L12 Pt₃Fe (Pm-3m) was studied in PET-OMat-S (machine-learned potential) (remark: not the ground state), where its shear modulus (Hill average) equals 80.54 GPa, its Young's modulus (Hill average) equals 213.6 GPa, its elastic constant C11 equals 275.8 GPa, its elastic constant C12 equals 169.1 GPa, its elastic constant C44 equals 106.1 GPa and its Poisson's ratio (Hill average) equals 0.326. CdCuAl4O8 (F-43m) was studied in MACE-MPA-0 (machine-learned potential), where its shear modulus (Hill average) equals 67.61 GPa, its Young's modulus (Hill average) equals 178.8 GPa, its elastic constant C11 equals 219.8 GPa, its elastic constant C12 equals 141.9 GPa and its elastic constant C44 equals 97.77 GPa. alpha-CsPbI₃ (Pm-3m) was studied in DFT (r2SCAN), where its shear modulus (Hill average) equals 7.89 GPa, its Young's modulus (Hill average) equals 20.47 GPa, its elastic constant C11 equals 40.72 GPa, its elastic constant C12 equals 4.90 GPa and its elastic constant C44 equals 4.22 GPa. Within rigid-ion Morse (force field), Mg₂SnGeO₆ (R3) is found to have a shear modulus (Hill average) of 78.97 GPa, a Young's modulus (Hill average) of 204.3 GPa, an elastic constant C11 of 328.6 GPa, an elastic constant C12 of 130.4 GPa, an elastic constant C13 of 85.15 GPa and an elastic constant C33 of 251.3 GPa. Within PET-OMat-S (machine-learned potential), Ti2FeSeS2 (C2) is found to have a shear modulus (Hill average) of 47.29 GPa and a Young's modulus (Hill average) of 121.8 GPa. Within DFT-PBEsol, wurtzite InP is found to have a shear modulus (Hill average) of 32.20 GPa, a Young's modulus (Hill average) of 83.40 GPa, an elastic constant C11 of 114.3 GPa, an elastic constant C12 of 49.83 GPa and an elastic constant C13 of 37.46 GPa. Measurements on InP (F-43m) find a shear modulus of 33 GPa and a Young's modulus of 89 GPa. Within DFT-PBE, ordered Mg₀.₅Zn₀.₅Se (P3m1) is found to have a shear modulus (Hill average) of 19.36 GPa, a Young's modulus (Hill average) of 51.41 GPa and an energy relative to the R-3m structure of -167.7 meV/atom. Within PET-MAD-S 1.6 (machine-learned potential), SrCaPI (P4/mmm) is found to have a shear modulus (Hill average) of 28.24 GPa and a Young's modulus (Hill average) of 68.97 GPa. Within DFT (LDA), the aluminum arsenide AlAs is found to have a shear modulus (Hill average) of 40.76 GPa, a Young's modulus (Hill average) of 103.6 GPa, an elastic constant C11 of 111.8 GPa, an elastic constant C12 of 57.09 GPa and an elastic constant C44 of 53.23 GPa. Experimentally, it has a shear modulus of 42.4 GPa, a Young's modulus of 116 GPa, a C11 of 120.5 GPa (cubic, 298 K), a C12 of 57.5 GPa (zincblende) and a C44 of 57.2 GPa (zinc blende, 300 K). the lead strontium tin oxide PbSrSn₂O₆ (Fm-3m) was studied in DFT-PBE, where its shear modulus (Hill average) equals 83.79 GPa, its Young's modulus (Hill average) equals 210.6 GPa and its energy relative to the I-42m structure equals 34.02 meV/atom. SnSi₂Ge₃ (Cm) (Cm-type ordering) was studied in GFN1-xTB (tight binding), where its shear modulus (Hill average) equals 32.22 GPa, its Young's modulus (Hill average) equals 84.09 GPa, its highest zone-centre vibration of the computed cell equals 350.0 cm⁻¹ and its energy relative to the Imm2 order equals 10.13 meV/atom. Within DFT-PBE, the Ni-Cu compound NiCu₃ (Pm-3m) is found to have a shear modulus (Hill average) of 50.77 GPa, a Young's modulus (Hill average) of 137.2 GPa, an elastic constant C11 of 187.7 GPa, an elastic constant C12 of 135.7 GPa, an elastic constant C44 of 79.31 GPa and a Poisson's ratio (Hill average) of 0.351. Within SevenNet-0 (machine-learned potential), the Gd-Pt-Bi compound GdPtBi (P4₂/mmc) is found to have a shear modulus (Hill average) of 20.85 GPa, a Young's modulus (Hill average) of 58.12 GPa, an elastic constant C11 of 108.9 GPa, an elastic constant C12 of 88.84 GPa, an elastic constant C13 of 72.02 GPa and an elastic constant C33 of 139.0 GPa. Zn₂HfSiO₆ (R3) was studied in MACE-MPA-0 (machine-learned potential), where its shear modulus (Hill average) equals 28.58 GPa, its Young's modulus (Hill average) equals 79.77 GPa, its elastic constant C11 equals 279.1 GPa, its elastic constant C12 equals 121.7 GPa, its elastic constant C13 equals 51.66 GPa and its elastic constant C33 equals 186.6 GPa. InGaAlSb3 (P3m1) was studied in DFT-PBE (remark: doubtful), where its shear modulus (Hill average) equals 22.73 GPa, its Young's modulus (Hill average) equals 57.83 GPa, its elastic constant C11 equals 73.96 GPa, its elastic constant C12 equals 30.59 GPa, its elastic constant C13 equals 21.52 GPa and its elastic constant C33 equals 85.49 GPa. the titanium molybdenum nitride Ti₂MoN₃ (Immm) was studied in MACE-MPA-0 (machine-learned potential), where its shear modulus (Hill average) equals 112.4 GPa, its Young's modulus (Hill average) equals 298.7 GPa, its Poisson's ratio (Hill average) equals 0.329, its longitudinal speed of sound in a polycrystal equals 8.130 km/s, its transverse speed of sound in a polycrystal equals 4.103 km/s and its elastic Debye temperature equals 642.5 K. Within PET-OMat-S (machine-learned potential), the Ag-Cu-Al compound AgCuAl₂ (R3m) is found to have a shear modulus (Hill average) of 44.65 GPa, a Young's modulus (Hill average) of 116.8 GPa, an elastic constant C11 of 148.1 GPa, an elastic constant C12 of 78.87 GPa, an elastic constant C13 of 65.38 GPa and an elastic constant C33 of 202.0 GPa. Hf₅SiN₈ (F-43m) was studied in PET-OMat-S (machine-learned potential), where its shear modulus (Hill average) equals 91.35 GPa, its Young's modulus (Hill average) equals 239.9 GPa, its elastic constant C11 equals 332.0 GPa, its elastic constant C12 equals 154.8 GPa, its elastic constant C44 equals 93.23 GPa and its Poisson's ratio (Hill average) equals 0.313. the thallium aluminum antimonide TlAlSb₂ (P-4m2) was studied in PET-OMAD-S (machine-learned potential), where its shear modulus (Hill average) equals 19.38 GPa, its Young's modulus (Hill average) equals 50.71 GPa, its elastic constant C11 equals 76.84 GPa, its elastic constant C12 equals 21.63 GPa, its elastic constant C13 equals 35.28 GPa and its elastic constant C33 equals 58.48 GPa. Within RPBE, the ruthenium germanide RuGe (Pm-3m) (with the lattice vectors of RuSi) is found to have a shear modulus (Hill average) of 116.7 GPa, a Young's modulus (Hill average) of 313.6 GPa, an elastic constant C11 of 564.1 GPa, an elastic constant C12 of 219.9 GPa, an elastic constant C44 of 89.54 GPa and a Poisson's ratio (Hill average) of 0.344. Within PET-OMat-S (machine-learned potential), the gallium aluminum nitride Ga₂AlN₃ (P-3m1) is found to have a shear modulus (Hill average) of 147.0 GPa, a Young's modulus (Hill average) of 358.6 GPa, an elastic constant C11 of 460.7 GPa, an elastic constant C12 of 112.3 GPa, an elastic constant C13 of 66.77 GPa and an elastic constant C33 of 507.1 GPa. Within MACE-MPA-0 (machine-learned potential), the tantalum molybdenum nitride TaMoN₂ (P-3m1) is found to have a shear modulus (Hill average) of 160.9 GPa, a Young's modulus (Hill average) of 422.6 GPa, an elastic constant C11 of 587.2 GPa, an elastic constant C12 of 272.1 GPa, an elastic constant C13 of 244.7 GPa and an elastic constant C33 of 710.9 GPa. Within SevenNet-0 (machine-learned potential), ordered AlAs₀.₂₅Sb₀.₇₅ (R3m) is found to have a shear modulus (Hill average) of 19.85 GPa, a Young's modulus (Hill average) of 52.88 GPa, an elastic constant C11 of 79.79 GPa, an elastic constant C12 of 38.15 GPa, an elastic constant C13 of 36.89 GPa and an elastic constant C33 of 88.71 GPa. Within PET-OMat-S (machine-learned potential), the zirconium aluminum carbide Zr₅Al₂C₃ (R-3m) is found to have a shear modulus (Hill average) of 92.57 GPa, a Young's modulus (Hill average) of 224.4 GPa, an elastic constant C11 of 265.7 GPa, an elastic constant C12 of 76.45 GPa, an elastic constant C13 of 59.33 GPa and an elastic constant C33 of 249.3 GPa. Within GFN1-xTB (tight binding), the titanium oxide TiO₂ (P3₂21) is found to have a shear modulus (Hill average) of 11.75 GPa, a Young's modulus (Hill average) of 33.04 GPa, an energy relative to the C2/c structure of 43.61 meV/atom, a Poisson's ratio (Hill average) of 0.406 and a longitudinal speed of sound in a polycrystal of 5.346 km/s. Experiment gives TiO2 (phase not stated) a shear modulus of 112 GPa (298 K, isotropic average from single-crystal elastic constants), a Young's modulus of 282 GPa (ceramic, 298 K, extrapolated to zero porosity) and a longitudinal speed of sound of 9.26 km/s (298 K). Experiment gives TiO2 (tetragonal) a Poisson's ratio of 0.268 (293 K, polycrystal average from single-crystal data). ordered Hf₀.₅Zr₀.₅I₄ (P2) was studied in SevenNet-0+D3(BJ) (machine-learned potential), where its shear modulus (Hill average) equals 5.68 GPa, its Young's modulus (Hill average) equals 14.72 GPa and its Poisson's ratio (Hill average) equals 0.297. 2H-ZnSe was studied in DFT-PBE, where its shear modulus (Hill average) equals 26.43 GPa, its Young's modulus (Hill average) equals 68.60 GPa, its elastic constant C11 equals 93.93 GPa, its elastic constant C12 equals 42.30 GPa and its elastic constant C13 equals 31.37 GPa. In the lab, ZnSe (F-43m) shows a shear modulus of 28.9 GPa (polycrystal, ultrasonic pulse-echo overlap) and a Young's modulus of 69 GPa. spinel MgRh₂O₄ was studied in CHGNet 0.3.0 (machine-learned potential), where its shear modulus (Hill average) equals 29.03 GPa, its Young's modulus (Hill average) equals 81.33 GPa, its elastic constant C11 equals 171.7 GPa, its elastic constant C12 equals 118.5 GPa, its elastic constant C44 equals 30.78 GPa and its Poisson's ratio (Hill average) equals 0.401. Within MACE-MPA-0 (machine-learned potential), the lanthanum bismuth scandium oxide LaBiSc₂O₆ (P-3m1) is found to have a shear modulus (Hill average) of 53.45 GPa, a Young's modulus (Hill average) of 141.2 GPa, an elastic constant C11 of 194.8 GPa, an elastic constant C12 of 109.3 GPa, an elastic constant C13 of 95.94 GPa and an elastic constant C33 of 193.1 GPa. the indium antimonide InSb was studied in DFT-PBE, where its shear modulus (Hill average) equals 19.60 GPa, its Young's modulus (Hill average) equals 50.15 GPa, its elastic constant C11 equals 55.37 GPa, its elastic constant C12 equals 29.15 GPa, its elastic constant C44 equals 25.66 GPa and its Poisson's ratio (Hill average) equals 0.279. In the lab, it shows a shear modulus of 22.1 GPa (isotropic average of measured elastic constants), a Young's modulus of 61.9 GPa (zincblende, isotropic polycrystal average), a C11 of 67 GPa (single crystal, 298 K), a C12 of 36.7 GPa (single crystal, 298 K, adiabatic), a C44 of 30.2 GPa (single crystal, 300 K) and a Poisson's ratio of 0.298 (isotropic average of measured elastic constants). Within MACE-MPA-0 (machine-learned potential), Cd₂MoSiO₆ (Fm-3m) is found to have a shear modulus (Hill average) of 48.88 GPa, a Young's modulus (Hill average) of 135.4 GPa, an elastic constant C11 of 265.5 GPa, an elastic constant C12 of 161.9 GPa, an elastic constant C44 of 47.01 GPa and a Poisson's ratio (Hill average) of 0.385. Within PET-MAD-S 1.6 (machine-learned potential), the potassium thallium telluride KTlTe (Pnma) is found to have a shear modulus (Hill average) of 4.42 GPa, a Young's modulus (Hill average) of 11.39 GPa, a Poisson's ratio (Hill average) of 0.290, a longitudinal speed of sound in a polycrystal of 1.660 km/s, a transverse speed of sound in a polycrystal of 0.903 km/s and an elastic Debye temperature of 89.26 K.